First-principles data

Within r²SCAN, AlAgV2 in #139 is found to have a magnetic moment of 0.0 μB per atom.
Ni2Sb2Se5 in Cmc21 was studied in r2SCAN+rVV10, where its magnetic moment equals 0.0 μB per atom.
Within r2SCAN+rVV10, Sc2Si5Sb3 in P21/m is found to have a density of 4.19 g/cm³, an energy above competing phases of 98 meV/atom, a cohesive energy of 4.44 eV/atom and a states at Fermi level of 0.09 per eV per atom.
TiV2C3 in C2/m was studied in PBEsol with the coupling to phonons, where its Sommerfeld coefficient γ equals 10.22 mJ/(mol K²).
Within r2SCAN+rVV10, CuS in #166 is found to have a formation energy of -0.3 eV per atom. Experiment gives CuS (covellite, P63/mmc) a formation enthalpy of -53.1 kJ/mol (298.15 K).
Within r²SCAN, ilmenite-type MgSnO3 in R-3 is found to have a formation energy of -2.3 eV per atom.
Within PET-MAD, harmonic, on a structure that the potential relaxed and DFT didn't, Cu3Y2As4 in #129 is found to have a lowest optical phonon at Γ (negative if imaginary) by a learned potential of -24 cm⁻¹, a highest phonon at Γ without the LO shift by a learned potential of 235 cm⁻¹, a lowest phonon among the waves that double the cell (negative if imaginary) by a learned potential of -24 cm⁻¹, a most imaginary phonon (negative, or 0 if there is none) by a learned potential of -24 cm⁻¹ and a top of the phonon spectrum by a learned potential of 248 cm⁻¹.
Within r²SCAN, FeNb2 in #65 is found to have a bulk modulus of 169 GPa.
AlInSrO4 in #14 was studied in the learned potential PET-OMATPES, at its own relaxed structure and not DFT's, where its volume in a learned potential, at its own relaxed structure equals 14.97 Å³ per atom, its formation energy in a learned potential, at its own relaxed structures equals -2.625 eV per atom and its energy above rivals in a learned potential, at its own relaxed structures equals 151 meV per atom.
Within r2SCAN+rVV10, stannite SnCdCu2S4 is found to have a shear modulus of 25 GPa and a Young's modulus of 67 GPa.
Within r2SCAN+rVV10, Zn4As2Se in #81 is found to have a density of 5.59 g/cm³, an energy above competing phases of 16 meV/atom and a cohesive energy of 2.58 eV/atom.
Within r2SCAN+rVV10, NiBSb2 in #139 is found to have a magnetic moment of 0.0 μB per atom.
SnGeSi2 in #2 (no spin) was studied in r²SCAN, where its density equals 4.20 g/cm³, its cohesive energy equals 4.07 eV/atom and its states at Fermi level equals 0.093 per eV per atom.
SrC2 in #64 was studied in r2SCAN+rVV10, where its formation energy equals -0.1 eV per atom. Measurements on SrC2 (I4/mmm) find a formation enthalpy of -18 kcal/mol (298 K).
IrFe2MnO6 in #12 was studied in r2SCAN+U, where its density equals 6.95 g/cm³, its energy above competing phases equals 120 meV/atom and its states at Fermi level equals 0.35 per eV per atom.
Within r²SCAN, SnNiLa in #62 is found to have a formation energy of -0.6 eV per atom.
Within r²SCAN, Sr4TaP in P-3m1 is found to have a formation energy of -0.5 eV per atom.
The (100) surface of CoZn2Sn in P42/mnm (no spin) was studied in GGA-PBEsol, where its work function equals 4.3 eV.
Within GW (G₀W₀@r2SCAN), MoV3Ba2O4F17 in #1 (start: r²SCAN) is found to have a calculated band gap of 7.5 eV.
Within r2SCAN+rVV10, Ca2SBr2 in #166 is found to have a calculated band gap of 3.9 eV.
PbHf3O8 in P-42m was studied in r²SCAN, where its density equals 10.45 g/cm³, its energy above competing phases equals 65 meV/atom and its cohesive energy equals 6.75 eV/atom.
Within a test of r2SCAN's magnetic order (no splitting calculated), Ru2Ba5O10 in #194 (remark: not an altermagnet) is found to have a mean altermagnetic splitting in HSE06 of 0.000 eV.
SnZr2MgO6 in #14 was studied in r2SCAN+rVV10, where its volume equals 13 Å³ per atom.
AuLiTe(110) surface in #216 was studied in r2SCAN+rVV10, where its surface energy equals 0.5 J/m².
The (01-15) surface of ZnInAsTe in R3m was studied in r2SCAN+rVV10 (remark: may be polar), where its surface energy equals 0.8 J/m².
Within r²SCAN, Sc3B in #62 is found to have a largest atomic moment of 0.30 μB, a magnetisation of 0.30 T, a size of the spin polarisation at Fermi level of 76 % and a lead of parallel spins over the best other order of 29 meV per magnetic atom.
Within a learned potential, on a structure that the potential relaxed and DFT didn't, Al2Te3 in #1 is found to have a volume by a learned potential, on a structure that it relaxed and DFT didn't of 31.77 Å³ per atom, a formation energy by a learned potential, on a structure that it relaxed and DFT didn't of -0.498 eV per atom and an energy above rivals by a learned potential, on a structure that it relaxed and DFT didn't of 70 meV per atom. Measurements on Al2Te3 (phase not stated) find a formation enthalpy of -78 kcal/mol, or -0.676 eV/atom (298 K, combustion microbomb calorimetry).
Within PET-MAD, harmonic, on a structure that the potential relaxed and DFT didn't, Sc2LaGe3 in #2 is found to have a lowest optical phonon at Γ (negative if imaginary) by a learned potential of 62 cm⁻¹, a highest phonon at Γ without the LO shift by a learned potential of 266 cm⁻¹, a lowest phonon among the waves that double the cell (negative if imaginary) by a learned potential of 38 cm⁻¹, a most imaginary phonon (negative, or 0 if there is none) by a learned potential of 0 cm⁻¹, a top of the phonon spectrum by a learned potential of 266 cm⁻¹ and a mean phonon frequency by a learned potential of 147 cm⁻¹.
Within HSE, Fe2O5 in #97 is found to have a mean altermagnetic splitting in HSE06 of 0.076 eV.
Within r2SCAN+rVV10, In33As28S7 in R3 is found to have a Young's modulus of 59 GPa.
GaSe in #31 was studied in vdW-DF-cx, where its volume equals 24 Å³ per atom. Experimentally, GaSe (P63/mmc) has a volume of 24.24 Å³/atom (diffraction).
Ni2CoB in #62 was studied in GGA-PBEsol, where its shear modulus equals 93 GPa and its Young's modulus equals 250 GPa.